{"compound": "Sn4C3Ge", "space_group": "P-4m2", "method": "PET-OMAD-S (machine-learned potential)", "lowest optical phonon at the zone centre (negative if imaginary) [cm⁻¹]": 65.14}
{"compound": "TiNbCu4", "space_group": "Amm2", "method": "PBEsol", "volume [Å³/atom]": 13.2}
{"compound": "ordered GaTe0.5Se0.5", "space_group": "P-6m2", "method": "LDA", "volume [Å³/atom]": 26.1}
{"compound": "LaScO3", "space_group": "P3m1", "method": "r2SCAN", "lattice constant a [Å]": 3.697, "lattice constant c [Å]": 5.866, "density [g/cm³]": 5.545, "mean distance to the nearest neighbour [Å]": 2.195, "lab value": "LaScO3 (perovskite, Pnma): density 5.786 g/cm³ (from unit-cell volume)"}
{"compound": "zinc-blende ZnSe", "space_group": "F-43m", "method": "PBE", "remark": "without LO-TO splitting", "top optical phonon [cm-1]": 196, "lab value": "highest zone-centre phonon 207 cm⁻¹ (zincblende, Raman scattering)"}
{"compound": "WSSe", "system": "ultrathin sheet", "method": "HSE06@PBE", "remark": "doubtful", "electron affinity [eV]": 3.79}
{"compound": "Hf2Ta5N7", "space_group": "C2/m", "system": "on the lattice of Hf2Ru5N7", "method": "PBE", "computed band gap [eV]": 0.00}
{"compound": "ordered Ge0.5Si0.5O2", "space_group": "C2", "system": "+3% [001] uniaxial strain", "method": "HSE06@PBE", "computed band gap [eV]": 6.36}